## Pt<sub>2</sub>TiSe<sub>4</sub>Te<sub>2</sub> (space group P-3m1), -2% [11-20] uniaxial strain
v2-sregTM results
total magnetic moment per atom: 0.02 μB/atom

## FeCa<sub>2</sub>O<sub>3</sub> (space group P-3m1)
GGA-PBEsol results
total magnetic moment per atom: 0.67 μB/atom

## FeMn<sub>3</sub>Sc<sub>2</sub> (space group R-3m)
HSE results
total magnetic moment per atom: 2.13 μB/atom

## Pt<sub>2</sub>PdFe (space group P4/mmm)
HSE results
total magnetic moment per atom: 1.27 μB/atom

## Ni<sub>4</sub>PdSr (space group P-6m2)
GGA-PBEsol results
total magnetic moment per atom: 0.35 μB/atom

## isoferroplatinum (Pt<sub>3</sub>Fe)
SCAN results
remark: not the ground state
total magnetic moment per atom: 1.20 μB/atom
experiment: Fe0.25Pt0.75 (alloy, Fm-3m): saturation moment per atom = 0.94 μB (4.2 K, magnetization)

## iron(IV) fluoride (space group Cmmm), +1.5% axial strain along [100] at fixed cross-section
r2SCAN+rVV10 results
remark: not the ground state
total magnetic moment per atom: 0.00 μB/atom

## CoZn<sub>3</sub>N (space group P4/mmm)
SCAN+rVV10 results
total magnetic moment per atom: 0.17 μB/atom